Calculated properties

Within GGA-PBEsol, As2BaTi (P63/mmc) (on the lattice of BaHfAs2) is found to have a calculated bandgap of 0.00 eV.

Within HSE, Al3Ru6TaZr2 (Cmmm) (on the lattice of Zr2TaRu6In3) is found to have a calculated bandgap of 0.00 eV.

Within HSE, calcium metavanadate (C2/m) is found to have a calculated bandgap of 4.55 eV.

Within rev-vdW-DF2, In3GaP2Sb2 (Cm) (at 3 GPa) is found to have a calculated bandgap of 0.00 eV.

zinc blende cadmium(II) selenide was studied in BLYP, where its calculated bandgap equals 0.33 eV. In experiments on CdSe (F-43m), the band gap is 1.7 eV (zincblende, 300 K).

Within evGW0@r²SCAN, Al2GaN3 (Immm) (-1.5% biaxial strain in the (010) plane) is found to have a calculated bandgap of 4.60 eV. As measured, Al2GaN3 (alloy, P63mc) has a band gap of 4.87 eV (film, optical transmittance and reflectance).

CoCuNi (Imm2) was studied in HSE (remark: doubtful: it relaxed to a cell whose proportions differ from the given one's by over 8%), where its calculated bandgap equals 0.00 eV.

Within HSE, BGaInP3 (P3m1) is found to have a calculated bandgap of 0.91 eV.